Calculated properties

Within DFT (PBE), α-CaF2 (-0.5% biaxial strain in the (001) plane) is found to have a volume of 13.8 Å³ per atom. Measurements on unstrained CaF2 (Fm-3m) find a volume of 13.59 Å³/atom (diffraction).
Within DFT (PBEsol), Ga2PN [P-4m2] is found to have a density of 4.981 g/cm³, a mean distance to the nearest neighbour of 2.099 Å, a mean distance from P to its 4 nearest neighbours of 2.283 Å and a mean distance from N to its 4 nearest neighbours of 2.038 Å.
Within r2SCAN meta-GGA, GeSi3 [P3m1] (-2% biaxial strain in the (0001) plane) is found to have a volume of 20.0 Å³ per atom.
marcasite-type FeSe2 [Pnnm] (+2% uniaxial strain along [001]) was studied in DFT (PBEsol), where its longest distance from Se to its first shell of neighbours equals 2.564 Å and its mean transverse strain equals -0.460 %.
K2Te [Fm-3m] was studied in DFT (PBEsol), where its shear modulus (Hill average) equals 6.97 GPa, its Young's modulus (Hill average) equals 17.98 GPa, its elastic constant C11 equals 24.07 GPa, its elastic constant C12 equals 9.40 GPa and its elastic constant C44 equals 6.73 GPa.
Within AM05, Cu2CaSi2 [I4/mmm] is found to have a volume of 15.8 Å³ per atom. In the lab, Cu2CaSi2 (I4/mmm) shows a volume of 16.32 Å³/atom (diffraction).
Within r2SCAN meta-GGA, MoH2 [I4/mmm] (on the lattice of TiH2) is found to have a resistivity at 300 K of 27.4 μΩ cm.
GaSc2N3 [I4/mmm] (-4.5% uniaxial strain along [001]) was studied in DFT (PBEsol), where its elastic constant C33 equals 556.8 GPa, its elastic constant C44 equals 154.9 GPa, its energy relative to the unstrained cell equals 23.64 meV/atom, its uniaxial stress, positive in tension equals -16.46 GPa, its Poisson's ratio (Hill average) equals 0.229 and its longitudinal speed of sound in a polycrystal equals 8.866 km/s.